First-principles data

formula, space group, system, method, remark, result, observed
GaYN2, Cm, -, LDA, -, calculated smallest direct gap 1.284 eV, -
Sr2HfZrO6, P4/mmm, constrained to the Sr2HfTiO6 lattice, PBE, doubtful, hole mass (harmonic mean over directions) 1.191 m_e, -
Tl2SnGeCl6, Pm, -, r2SCAN, -, calculated smallest direct gap 3.410 eV, -
PdNiSi, P-62m, [0001] axis strained uniaxially by +1.5%, LDA, -, calculated band gap 0.00 eV, -
Al3SbAs2, P3m1, -, MACE-MPA-0 (machine-learned potential), -, shear modulus (Hill average) 29.27 GPa; Young's modulus (Hill average) 76.67 GPa; elastic constant C11 111.2 GPa; elastic constant C12 45.44 GPa; elastic constant C13 41.94 GPa; elastic constant C33 123.8 GPa, -
GeSb2Te4 (GST124), -, 2D sheet, vdW-DF-cx, doubtful, ionization potential 4.64 eV, -
SrZn13, Fm-3c, "(001) biaxial strain, ε∥ = -3%, ε⊥ = 0", PBEsol, -, calculated band gap 0.00 eV, -
Sn5OSe4, I4/mmm, -, MACE-MPA-0 (machine-learned potential), -, volume 25.9 Å³/atom, -
Ni2BiBr, R-3m, at p = 2 GPa, PET-MAD-S 1.6 (machine-learned potential), -, volume 18.0 Å³/atom, -
1T-HfSe2, P-3m1, -1% biaxial strain in the (0001) plane, LDA, -, "energy relative to the unstrained cell 2.544 meV/atom; mean in-plane stress, positive in tension -1.364 GPa", -
TaPt3, Pm-3m, -, PBEsol, -, elastic constant C44 80.05 GPa; Poisson's ratio (Hill average) 0.372; longitudinal speed of sound in a polycrystal 4.409 km/s; transverse speed of sound in a polycrystal 1.990 km/s; elastic Debye temperature 268.4 K, -
wurtzite indium nitride, P63mc, "(0001) biaxial strain, ε∥ = +3%, ε⊥ = 0", PBE+D3, -, "energy relative to the unstrained cell 23.39 meV/atom; mean in-plane stress, positive in tension 7.262 GPa", -
LuRbTe2, I4/mcm, -, vdW-DF-C09, -, electron effective mass 0.88 m_e, -
Ge2SbInTe5, P3m1, -, HSE06, -, calculated smallest direct gap 0.814 eV, -
Al4N3F3, C2, "(001) biaxial strain, ε∥ = +2%, ε⊥ = 0", PBE, -, calculated smallest direct gap 2.864 eV, -
rock-salt AgCl, Fm-3m, started as P21/m, r2SCAN, doubtful: it includes the strain energy of another functional's geometry, formation energy -0.62 eV/atom, formation enthalpy -127 kJ/mol (298.15 K)
B2PN, P-4m2, -, r2SCAN, -, hole mass (harmonic mean over directions) 0.275 m_e; shear modulus (Hill average) 222.8 GPa; Young's modulus (Hill average) 505.9 GPa; elastic constant C11 524.0 GPa; elastic constant C12 36.37 GPa, -
Ce2HfO6, P-3m1, -, PBEsol, -, volume 12.3 Å³/atom, -
rhombohedral BaTiO3, R3m, at 10 GPa, PBE, -, volume 12.5 Å³/atom, BaTiO3 (R3m) at ambient pressure: volume 12.83 Å³/atom (diffraction)
HfSSe, P3m1, +0.75% uniaxial strain along [1-100], rev-vdW-DF2, -, lowest optical phonon at the zone centre (negative if imaginary) 99.87 cm⁻¹, -
trigonal selenium, P3221, -, PBEsol+D3, without LO-TO splitting, highest zone-center phonon 200 cm-1, "highest zone-centre phonon 233 cm⁻¹ (trigonal, vibrational spectroscopy)"
As4SSe3I4, Pm, on the lattice of Sb4SSe3I4, PBE+D3(BJ), -, electron effective mass 0.28 m_e, -
rock-salt ScN, Fm-3m, -, revPBE, -, volume 11.7 Å³/atom, volume 11.46 Å³/atom (diffraction)
LaFe4Sb12, Im-3, -, PBE, doubtful: it includes the strain energy of another functional's geometry, formation energy -0.08 eV/atom, -